First-principles data

BN in Fmm2 was studied in revPBE (remark: doubtful: it includes the strain energy of another functional's geometry), where its ΔHf equals -1.12 eV atom⁻¹. Measurements on BN (hexagonal, P63/mmc) find a formation enthalpy of -254.4 kJ/mol (298 K).

Within PW91, cesium magnesium bromide (CsMgBr₃) in P6₃/mmc is found to have a calculated band gap Eg of 4.25 eV.

A Cdᵢ (q = 0) center in calcium cadmium fluoride (CaCdF₄) in R3̄m (24-atom simulation cell, with respect to the elemental phases) was studied in LDA (remark: doubtful: it includes the strain energy of another functional's geometry), where its formation enthalpy equals 2.50 eV.

perovskite MnCaO₃ in Pnma was studied in optB88-vdW (remark: not the ground state), where its largest local magnetic moment (spin contribution) equals 2.675 μB. As measured, it has an ordered moment of 2.7 μB (perovskite, for Mn, 97% of Mn as Mn4+).

Cd substituting for Ga in Cu2InGaSe4 in I-4 (1 in 4) was studied in PBE+D3(BJ) (remark: doubtful: it includes the strain energy of another functional's geometry), where its substitutional energy equals 0.57 eV.

Within PBEsol, Li₄NF in I4₁/a is found to have an average volume per atom of 9.6 A^3/atom.

The (100) surface of alpha-MgH2 in P42/mnm (11.3 Å film) was studied in PBE, where its surface energy equals 0.55 J m-2.

Within r²SCAN, a (111)-oriented film of Au (thickness t ≈ 12 Å) is found to have a workfunction of 5.16 eV.

Within WC, a Pbᵢ (q = 0) center in lead cadmium telluride (PbCdTe₂) in R3̄m (supercell of 28 atoms) is found to have a calculated energy separation between the highest filled and lowest empty states of 0.000 eV.

A Liᵢ (q = 0) center in hafnium zirconium titanium oxide (HfZr₂TiO₈) in Pm (24-atom simulation cell, with respect to the elemental phases) was studied in PW91 (remark: doubtful: it includes the strain energy of another functional's geometry), where its formation enthalpy equals 0.39 eV.

Within PET-OMat-S (machine-learned potential), Ag5Bi in R32 is found to have an average volume per atom of 20.0 A^3/atom.

The (112̄0) surface plane of ordered Mg₀.₅Hg₀.₅Se in R3m (slab thickness = 8.6 Å) was studied in HSE06@PBE, where its VBM depth below vacuum equals 6.36 eV.

NaLiNb2O6 in R3 was studied in LDA, where its average volume per atom equals 10.9 A^3/atom.

TiGe₂O₆ in C222 was studied in PBEsol, where its Ge–neighbour distance averaged over the 4 closest atoms equals 1.741 Å.

Within PBE0@PBE, an isolated sheet of SnGeBi₄Te₈ in C2/m (1 monolayer) is found to have a CBM depth below vacuum of 3.85 eV.

A neutral C vacancy (site 3 of 4) in HfTa2C3 in P2/m (24-atom cell) was studied in PBE, where its DOS within ~0.4 eV of EF equals 0.304 states/eV per atom.

WSSe in Cm was studied in HSE06@PBE (remark: doubtful: the step to a band edge, which was taken from another method's bands, may not hold here), where its calculated max. energy gap near EF equals 1.296 eV and its calculated energy separation between the highest filled and lowest empty states equals 1.296 eV. When WSSe (P3m1) is measured, the optical gap is 1.89 eV (film, 1 layer, 4 K, reflectance contrast and photoluminescence).

A v_Te (q = 0) center (site 1 of 4) in SnGe₄SeTe₄ in Cm (30-atom simulation cell, with respect to the elemental phases) was studied in r²SCAN (remark: doubtful: it includes the strain energy of another functional's geometry), where its formation enthalpy equals 2.73 eV.

Ta5MoN6 in P-31m was studied in PBE, where its DOS within ~0.4 eV of EF equals 0.314 states/eV per atom.

Within PBEsol, the (110) surface plane of ZrSSe in Imma (slab thickness = 10.7 Å) (remark: doubtful: it includes the strain energy of another functional's geometry) is found to have a surface energy of 0.52 J m-2.

Within r²SCAN, thallium gallium selenide (TlGaSe₂) in I4/mcm is found to have a harmonic mean of the directional hole effective masses of 0.681 mₑ.

The (100) surface plane of α-CdSO₄ (slab thickness = 9.8 Å) was studied in PBE, where its calculated minimum direct band gap equals 3.265 eV.

Within r²SCAN, an O_C center (site 2 of 6) in SiC in Pm (1/12 substitution) is found to have a DOS within ~0.4 eV of EF of 0.085 states/eV per atom.

Within r2SCAN+D3(BJ), SnSSe in Cm is found to have an average interlayer distance d of 6.108 Å.

Hg₅SSe₂Te₂ in R3m was studied in Stillinger-Weber (force field) (remark: without LO-TO splitting), where its highest Γ-point phonon frequency equals 325 1/cm.

bcc Ba was studied in LDA, where its calculated band gap Eg equals 0.00 eV. Measurements on it find a band gap of 0 eV (a metal, no gap).

A v_N (q = 0) center (site 5 of 8) in GeSi₂N₄ in Pm (supercell of 28 atoms) was studied in PBE (remark: doubtful), where its total magnetization of the cell equals 0.458 μB and its largest local magnetic moment (spin contribution) equals 0.066 μB.

Within PBE, a v_Ag (q = 0) center in intermetallic AgAl in Pmmn (-1.2% biaxial (010) strain, 32-atom supercell, Ag-rich conditions) is found to have a formation enthalpy of 0.67 eV.

Within PBEsol, a v_O (q = 0) center (next to 2 Ge and 1 Si) in HfGe₂SiO₈ in Cmmm (24-atom simulation cell, with respect to the elemental phases) is found to have a formation enthalpy of 4.32 eV.

Within WC, the (001) surface of rock-salt LuBi in Fm-3m (15.3 Å film) (remark: doubtful: it includes the strain energy of another functional's geometry) is found to have a surface energy of 0.65 J m-2.

The (11-20) surface of Al5P4As in R3m (3.9 Å film) was studied in PBE, where its VBM depth below vacuum equals 5.95 eV.

The (010) surface plane of intermetallic AgCu₂Sn in P2₁/m (slab thickness = 6.5 Å) was studied in PET-OMAD-S (machine-learned potential), where its surface energy equals 0.92 J m-2.